DFT results

Compound	Symmetry	System	Theory	Remark	Result	observed
Al₃AsIn₃Sb₅	P3m1	-	PET-OMAD-S (machine-learned potential)	-	volume 30.7 Å³ per atom	-
Sc2AsN	P4/mmm	-	PET-OMat-S (machine-learned potential)	-	shear modulus (Hill average) 73.42 GPa; Young's modulus (Hill average) 179.7 GPa; elastic constant C11 205.4 GPa; elastic constant C12 72.27 GPa; elastic constant C13 44.24 GPa; elastic constant C33 242.0 GPa	-
MgNiSc₂	P4/mmm	-	DFT-PBEsol	-	formation energy -0.28 eV per atom	-
MgMo₂Se₄	Fd3̄m	-	DFT-PBEsol	not the ground state	density of states within about 0.4 eV of the Fermi level 0.509 states/eV per atom; spin polarisation near the Fermi level 16.98 %; shear modulus (Hill average) 16.98 GPa; Young's modulus (Hill average) 46.67 GPa; elastic constant C11 78.11 GPa; elastic constant C12 53.70 GPa	-
MoO₄Sr	P4/nbm	-	DFT-HSE06	-	calculated band gap 4.64 eV	-
CuFe₂Pd₄Pt	Cmmm	-	EAM (force field)	-	transverse speed of sound in a polycrystal 2.172 km/s; elastic Debye temperature 304.9 K	-
Al₂AsGa₂N₃	Cmm2	-	MACE-MPA-0 (machine-learned potential)	without LO-TO splitting	highest zone-center phonon frequency 545 cm⁻¹	-
D03 Fe₃Ga	-	+6.75% shear strain between [001] and [110]	DFT-PBEsol	without LO-TO splitting	highest zone-center phonon frequency 322 cm⁻¹	-
Mg₂Pd₃Sb	P3̄m1	-2.4% biaxial strain in the (0001) plane	r2SCAN+SOC	-	density of states within about 0.2 eV of the Fermi level 0.327 states/eV per atom; energy relative to the unstrained cell 13.74 meV/atom; mean in-plane stress, positive in tension -5.597 GPa	-
ordered Sn₀.₃₇₅Ge₀.₆₂₅	P4̄m2	-	HISS	doubtful	calculated smallest direct gap 0.320 eV	-
Ge₂NbO₈Sc	I4̄m2	on the lattice of YGe2NbO8	v2-sregTM	-	calculated band gap 2.97 eV	-
B2 RuSi	-	-3.6% uniaxial strain along [111], other dimensions held	DFT-HSE06	-	calculated band gap 0.00 eV	unstrained RuSi (P213): band gap = 0.26 eV (electrical transport)
AlGe₂LaRu₂	P4mm	-	DFT-r2SCAN	-	density of states within about 0.2 eV of the Fermi level 0.544 states/eV per atom; Drude plasma energy (mean over directions) 3.155 eV; Drude plasma energy (in the basal plane) 2.729 eV; Drude plasma energy (along c) 3.870 eV; resistivity times mean free path, ρλ (mean over directions) 18.93 10⁻¹⁶ Ω m²; resistivity times mean free path, ρλ (in the basal plane) 24.61 10⁻¹⁶ Ω m²	-
AlAs₂Ga₅N₄	P3m1	-	PET-OMat-S (machine-learned potential)	-	formation energy -0.26 eV per atom	-
YTaO4	P4/nbm	-	LAK	doubtful	hole mass (harmonic mean over directions) 6.739 m_e	-
AlCoSi	P2₁/m	at 3 GPa	DFT-PBEsol	-	density of states within about 0.2 eV of the Fermi level 0.478 states/eV per atom	-
Bi₂Na₂O₂SSe	P4mm	+1.5% uniaxial strain along [001]	DFT-PBEsol	without LO-TO splitting	highest zone-center phonon frequency 436 cm⁻¹	-
BaS	P63/mmc	-	MS-PBEl	-	formation energy -2.15 eV per atom	BaS (NaCl type (B1), Fm-3m): formation enthalpy = -440 kJ/mol (298 K)
NiRhSc₂	P4/mmm	-	DFT-r2SCAN	-	volume 16.1 Å³ per atom	-
YAgO2	C2/m	-	DFT-r2SCAN	-	formation energy -2.49 eV per atom	-
GaNbO₄	C2/m	-	r2SCAN+D3(BJ)-ATM	-	volume 12.4 Å³ per atom	GaNbO4 (C2): volume = 12.59 Å³/atom (diffraction)
MgSe₃Zn₂	P31m	-	DFT-PBEsol	-	volume 23.6 Å³ per atom	-
CsGaH₂	Cmcm	-	DFT-PBEsol	doubtful	static dielectric constant 10.6	-
Sr2H3Br	P-3m1	-	DFT-HSE06	-	volume 18.1 Å³ per atom	-